DFT results

crystal	symmetry	system	method	remark	result	experiment
InGaAlN3	P3m1	-3% biaxial strain parallel to (11-20)	r²SCAN+D3(BJ)	-	calculated minimum direct energy gap 1.312 eV	-
Y2NBi	P4/nmm	under biaxial strain of +2% in the (110) plane, other dimensions fixed	r²SCAN	-	wavenumber of the lowest-lying optical phonon at the Brillouin zone centre (negative if imaginary) 47.80 1/cm	-
H	I4/mmm	under an applied pressure of 3 GPa	r²SCAN+D3(BJ)	without LO-TO splitting	maximum zone-center phonon frequency (no LO-TO splitting) 4414 1/cm	H2 (P63/mmc) at ambient pressure: highest zone-centre phonon 4150 cm⁻¹ (coherent Raman spectroscopy of the Q1(0) vibron)
In2TiH6	C2/m	-	r²SCAN+rVV10	-	electronic DOS in a window of about ±0.2 eV centered on the Fermi energy 0.273 states/eV per atom	-
Mg3Ti2Ru	P4/mmm	-	r²SCAN+SOC	-	electronic DOS in a window of about ±0.2 eV centered on the Fermi energy 0.963 states/eV per atom	-
Zn3SSe2	P31m	-	r²SCAN	-	formation enthalpy -0.89 eV atom⁻¹	-
cubic spinel CdIn2O4	-	+2.4% biaxial strain parallel to (111)	SOGGA11	-	atomic volume 15.1 Å3/atom	unstrained CdIn2O4 (Fd-3m): volume 13.75 Å³/atom (diffraction)
La6In2NO	Fm-3m	-	PET-OMAD-S (machine-learned potential)	-	polycrystalline longitudinal sound velocity 3.812 km s⁻¹; polycrystalline transverse sound velocity 1.984 km s⁻¹; Debye temperature from elastic constants 223.0 K	-
MnAu5	Cmmm	-	WC	-	electronic DOS in a window of about ±0.2 eV centered on the Fermi energy 0.394 states/eV per atom; spin polarisation of the electronic states near the Fermi level -22.66 %; largest local spin magnetic moment μ_spin 4.105 μB	-
SrNi2Cu3	P6/mmm	using the SrNi2Zn3 cell parameters	LDA	-	magnetization M 0.00 Bohr magnetons per atom	-
Y4Se3S3	Pmc21	-	HSE06	-	theoretical density 4.948 g/cc; average nearest-neighbor distance ⟨dNN⟩ 2.790 Å; a 3.938 Å; cell parameter along the b axis 15.89 Å; c-axis lattice parameter 7.389 Å; average first-shell bond length around the Y site 2.909 Å	-
ZnCdSSe	Pmc2_1	-	PET-OMAD-S (machine-learned potential)	-	formation enthalpy -0.67 eV atom⁻¹	-